Simulation summary

compound  space group  system  experiment  functional  remark  result
In5CdLi6  P3m1  -2.4% biaxial strain in the (0001) plane  -  PBEsol  -  V/N 18 Å3/atom
GaTlAs2  P4/mmm  -  -  SCAN  doubtful: it relaxed to a cell whose proportions differ from the given one's by over 8%  heat of formation 0.3 eV per atom
KI  Pm-3m  -  KI (Fm-3m): volume 44.09 Å³/atom (diffraction)  r2SCAN  -  V/N 40 Å3/atom
Ti3SrBa2O9  Cm  +1% biaxial strain in the (001) plane, other dimensions held  -  PBEsol  -  calculated bandgap energy 2.2 eV
Nb2HfCN2  C2/m  -  -  PET-OMat-S (machine-learned potential)  -  heat of formation -1.1 eV per atom
Gd2Rh9B4C2  P6/mmm  -  -  PBE+U  -  heat of formation -0.4 eV per atom
W3MoSe8  Pmm2  +1.5% uniaxial strain along [010]  -  HSE06@PBE  -  calculated bandgap energy 1.3 eV
Pb2OF5  C2/m  -  -  PBEsol  -  avg. 1NN shell distance (Pb site) 2.239 Å
Ru2LaGe2  I4/mmm  -1% biaxial strain in the (110) plane  -  PBEsol  without LO-TO splitting  highest optical phonon frequency at Γ 295 cm^-1
YLaO3  P3m1  -  -  MACE-MPA-0 (machine-learned potential)  -  heat of formation -3.6 eV per atom
Ga2NiPt  P4/mmm  -  -  AM05  -  heat of formation -0.5 eV per atom
NiCoFe2  Cm  at 10 GPa  -  r2SCAN  -  electronic density of states near the Fermi level (within about 0.2 eV) 0.653 states/eV per atom; mean Fermi velocity ⟨vF⟩ 3.680 10⁵ m/s; DOS spin polarization near EF -59.56 %; maximum site-projected spin moment 2.857 μB
SnHfSr2O6  P4/m  -  -  PBE  -  V/N 14 Å3/atom
HTlO2  Pa-3  -  -  PBEsol  -  V/N 11 Å3/atom
NbOI2  C2  -2% uniaxial strain along [001]  NbOI2 (C2): optical gap 1.74 eV (nanostructure, 100 nm, optical absorption)  LDA  doubtful  calculated bandgap energy 0.5 eV
Zn5SSe3Te  Imm2  -  -  r2SCAN  doubtful  directionally averaged hole effective mass (harmonic mean) 0.318 m_0
L11 PtCo  -  -  PtCo (P4/mmm): volume 13.34 Å³/atom (diffraction)  MACE-MPA-0 (machine-learned potential)  -  V/N 14 Å3/atom
CuPt  C2  -  -  PET-OMat-S (machine-learned potential)  -  V/N 14 Å3/atom
AlGaNP  P3m1  +3% uniaxial strain along [0001]  -  PBEsol  -  strain energy per atom 9.399 meV per atom; uniaxial stress (tension positive) 6.650 GPa
InCuNi2Sb  P3m1  -  -  MACE-MPA-0 (machine-learned potential)  -  V/N 16 Å3/atom
RbNaPtI6  F-43m  -  -  HSE06@PBE  -  calculated min. direct gap 0.901 eV
alpha-NiS  P63/mmc  +3.6% biaxial strain in the (0001) plane  unstrained NiS (P63/mmc): volume 13.71 Å³/atom (300 K, diffraction)  r2SCAN  -  V/N 14 Å3/atom
Hf4CN3  C2/m  +1.5% biaxial strain in the (001) plane  -  PBE  doubtful  strain energy per atom 8.689 meV per atom
double perovskite WMgBa2O6  -  -  -  MACE-MPA-0 (machine-learned potential)  -  lowest ω_opt(Γ) (< 0 if imaginary) 115.0 cm^-1